- Ga4 Ge1 Pb4 S12 (P-421c): r2SCAN meta-GGA cell volume per atom 24.1 A^3/atom; vs experiment: volume 23.43 Å³/atom (293 K, diffraction)
- Co1 Cu1 K1 Se3 (P21/m): r2SCAN meta-GGA cell volume per atom 21.6 A^3/atom